Simulation summary

Calculations on h-boron nitride (P63/mmc) with DFT (LDA) (remark: doubtful) yield a hole mass (harmonic mean over directions) of 0.910 m_e. With DFT (PBE), we obtain for TiPdZn2 (P4/mmm) (keeping the TiNiZn2 lattice) a density of states within about 0.2 eV of the Fermi level of 0.737 states/eV per atom and a mean Fermi velocity of 3.764 10⁵ m/s. Calculations on a freestanding sheet of zinc oxide with DFT (PBE) yield a highest zone-centre vibration of the computed cell of 543.3 cm⁻¹. Calculations on CaRuO2S (P4/mmm) with DFT (PBEsol) yield a volume of 14.6 Å³/atom. With DFT (PBEsol), we obtain for MgHg4S5 (I-4) a volume of 24.9 Å³/atom. With rev-vdW-DF2, we obtain for WVSe2Te2 (P3m1) (on the lattice of WMoSe2Te2) a magnetic moment of 0.14 μB/atom. With SevenNet-0 (machine-learned potential), we obtain for Mg5Cu2O7 (C2/m) (remark: without LO-TO splitting) a highest zone-center phonon of 484 cm-1. With optB88-vdW, we obtain for silver (R-3m) a volume of 18.3 Å³/atom. Measurements on Ag (Fm-3m) find a volume of 16.87 Å³/atom (diffraction). With LAK, we obtain for FeNbO4 (Cmmm) (spins alternating (110) planes) a largest spin moment on one atom of 4.155 μB. With SCAN, we obtain for TaWCSi (C2/m) (+2.4% isotropic strain within the (001) plane) a density of states within about 0.2 eV of the Fermi level of 0.362 states/eV per atom, an energy relative to the unstrained cell of 22.53 meV/atom and a mean in-plane stress, positive in tension of 11.47 GPa. Calculations on Mg2ScAl3O8 (R-3m) with rigid-ion Morse (force field) yield an elastic constant C44 of 71.71 GPa, a Poisson's ratio (Hill average) of 0.322, a longitudinal speed of sound in a polycrystal of 9.190 km/s, a transverse speed of sound in a polycrystal of 4.708 km/s and an elastic Debye temperature of 726.4 K. Calculations on a freestanding sheet of W3Se5S with DFT (PBEsol) (remark: doubtful) yield an electron affinity of 3.45 eV. With DFT (PBE), we obtain for Fe3Ni2 (P4/mmm) (-1.2% biaxial strain in the (001) plane) a volume of 11.3 Å³/atom. With vdW-DF-C09, we obtain for Cd2SSe (P3m1) a volume of 27.0 Å³/atom. With DFT (PBEsol), we obtain for Fe2Co4PbSi (R-3m) (+1% isotropic strain within the (0001) plane) a density of states within about 0.2 eV of the Fermi level of 0.675 states/eV per atom, a spin polarisation near the Fermi level of -30.86 % and a largest spin moment on one atom of 2.757 μB. With SevenNet-l3i5 (machine-learned potential), we obtain for a sheet of ZrSSe a formation energy of -1.42 eV/atom. With DFT (LDA), we obtain for B2NAs (P-6m2) a formation energy of 0.58 eV/atom. With DFT (LDA), we obtain for AlIn3N4 (Cm) (-1.5% isotropic strain within the (010) plane) (remark: doubtful) a hole mass (harmonic mean over directions) of 0.346 m_e. Calculations on Li2FeCo3O8 (R3m) with DFT (PBE) yield a lattice constant a of 5.695 Å, a lattice constant c of 14.12 Å, a density of 4.704 g/cm³ and a mean distance to the nearest neighbour of 1.874 Å. With DFT (LDA), we obtain for Sc4InN5 (R-3m) (-2% isotropic strain within the (0001) plane) (remark: doubtful: the gap is so narrow that the bands may be crossed or inverted) a calculated smallest direct gap of 1.082 eV. Calculations on Ti2CO (R-3m) (+2% isotropic strain within the (11-20) plane) with DFT (PBE) yield a volume of 10.4 Å³/atom. With DFT (PBEsol), we obtain for Fe2Pt (R32) (keeping the Ru2Pt lattice) a mean distance to the nearest neighbour of 2.672 Å and a mean distance from the Fe site to its 12 nearest neighbours of 2.696 Å. Calculations on potassium niobate (Amm2) (starting from the Amm2 structure) with DFT (PBEsol) yield a density of 4.665 g/cm³, a lattice constant a of 3.949 Å, a lattice constant b of 5.684 Å and a lattice constant c of 5.709 Å. Measurements on it find a density of 4.64 g/cm³ (rhombic) and a = 4.007 Å (perovskite, on the paper's own axes). Calculations on Mg4As2S (P4/mmm) with MACE-MPA-0 (machine-learned potential) (remark: without LO-TO splitting) yield a highest zone-center phonon of 284 cm-1. Calculations on CoNiGeSi (Pmc21) (under +5.4% shear between [001] and [100]) with PET-OMAD-S (machine-learned potential) yield an energy relative to the unstrained cell of 14.99 meV/atom and a shear stress of 7.256 GPa. With PET-OMAD-S (machine-learned potential), we obtain for ScInN2 (P4/mmm) (remark: without LO-TO splitting) a highest zone-center phonon of 521 cm-1. With DFT (LDA), we obtain for cobalt(II) chloride (P-3m1) a magnetic moment of 1.00 μB/atom. With vdW-DF-cx, we obtain for Ba2TiNbO6 (P4/mmm) (ε_[100] = -2%, uniaxial) a volume of 13.1 Å³/atom. Calculations on caesium oxide (R-3m) (under +4.5% shear between [0001] and [1-100]) with DFT (PBE) yield a mean distance to the nearest neighbour of 2.881 Å, a shortest distance from O to its first shell of neighbours of 2.881 Å and a longest distance from O to its first shell of neighbours of 2.881 Å. Calculations on Ta5Pt3Si8 (Pm) with DFT (r2SCAN) yield a mean distance from the Ta site to its first shell of neighbours of 2.876 Å. Calculations on a freestanding sheet of WMoS3Se (uniaxially strained in-plane by -1.6%, normal to a shortest lattice vector) with DFT (PBEsol) (remark: doubtful) yield an ionization potential of 5.83 eV. Calculations on Fe3C (Pnma) (-2.4% biaxial strain in the (001) plane) with PW91 yield a magnetic moment of 1.19 μB/atom. When unstrained Fe3C (cementite, Pnma) is measured, the saturation moment per atom is 1.2 μB (291 K, average per Fe atom at 18 C).